DFT results

compound; space group; system; measured; theory; remark; result
BiZrBaNaO₆; #129; -1.5% uniaxial strain along [110]; -; DFT (r2SCAN); doubtful; hole effective mass (harmonic mean over directions) 1.431 m0
B2 NiAl; Pm-3m; +1.2% uniaxial strain along [001]; unstrained NiAl (Pm-3m): volume 11.96 Å³/atom (diffraction); EAM (force field); -; average volume per atom 11.4 Å3/atom
ZnCdSeTe; #156; -; -; WC; -; wavenumber of the lowest-lying optical phonon at the Brillouin zone centre (negative if imaginary) 32.78 1/cm
Tl₂As₂HfS₆; #147; -; -; DFT (PBE); -; "ρ 5.256 g/cm^3; average nearest-neighbor distance 2.486 angstrom; lattice constant a 6.737 angstrom; length of lattice vector c 7.471 angstrom; average distance from the Hf site to its 6 nearest neighbors 2.559 angstrom"